Computed values

Task: estimate the PET-OMAD-S (machine-learned potential) result for Ti2WAl9 (Fmmm).
Answer: B_0 116 GPa

Task: estimate the HSEsol result for a ZrRuIrAl(110) slab (F-43m) (6.6 Å film).
Answer: workfunction 4.43 eV

Task: estimate the HSE06 result for MgB7 (C2/m).
Answer: calculated width of the largest electronic gap close to E_F 2.169 eV and calculated E_LUMO − E_HOMO 2.169 eV
Experimentally, MgB7 (Imma) has a band gap of 1.9 eV (single crystal, UV-vis spectroscopy).

Task: estimate the r2SCAN result for a neutral vacant Hf site (Va_Hf) (site 1 of 2) in Hf3Ta2NbC6 (P-1) (24-atom cell).
Answer: mean radial shift ⟨Δr⟩ of the defect's first neighbours (negative if inward) 0.065 Å and maximum change in position of a host atom 0.071 Å

Q: What does r2SCAN+D4 give for a neutral vacant Te site (Va_Te) (site 3 of 6) in BiInSb2Te6 (P1) (30-atom cell, from the pure elements) (remark: doubtful: it includes the strain energy of another functional's geometry)?
A: The ΔE_f is 1.58 eV.

Q: What does PET-MAD-S 1.6 (machine-learned potential) give for a neutral Si-on-Ti antisite (Si_Ti) in ordered Hf0.5Ti0.5Si2 (Pmma) (48-atom cell, from the pure elements)?
A: The ΔE_f is 4.65 eV.

Q: What does PBEsol give for Mg at the Ti position (Mg_Ti) in TiTa5Al2C4 (P3m1) (1 in 4)?
A: The density of states within about 0.4 eV of the Fermi energy is 0.291 states/eV per atom.

Task: estimate the r2SCAN result for the (100) surface of Pd2Zn5 (P4/mbm) (4.4 Å film).
Answer: density of states within about 0.2 eV of the Fermi energy 0.310 states/eV per atom